Calculated properties

We ran LDA on ordered InBr0.25Cl0.25I0.5 (space group Cm) and found that its V/N is 30.9 Å3/atom.
When Co2NbRu (space group P4/mmm) is calculated with PBE, the V/N is 12.9 Å3/atom.
Experiment gives PSc (Fm-3m) a volume of 18.74 Å³/atom (diffraction). When rock-salt PSc (space group Fm-3m) is calculated with PBEsol, the V/N is 18.1 Å3/atom.
As measured, unstrained BrNdO (P4/nmm) has a volume of 20.49 Å³/atom (diffraction). When BrNdO (space group Cmme) (-0.75% uniaxial strain parallel to [100]) is calculated with PBEsol, the V/N is 19.8 Å3/atom.
When Br2CaCsI (space group Pmma) is calculated with r²SCAN+D4, the V/N is 40.0 Å3/atom.
We ran PBE on AlGaIn4P6 (space group Cm) (+1.5% uniaxial strain parallel to [100]) and found that its V/N is 24.7 Å3/atom.
When Ti3PtSi4 (space group P21/m) (-1.2% uniaxial strain along [100]) is calculated with PET-MAD-S 1.6 (machine-learned potential), the V/N is 14.8 Å3/atom.
As measured, Co3Ga16Sm4 (P4/mmm) has a volume of 17.81 Å³/atom (293 K, diffraction). When Co3Ga16Sm4 (space group P4/mmm) is calculated with PBE, the V/N is 18.1 Å3/atom.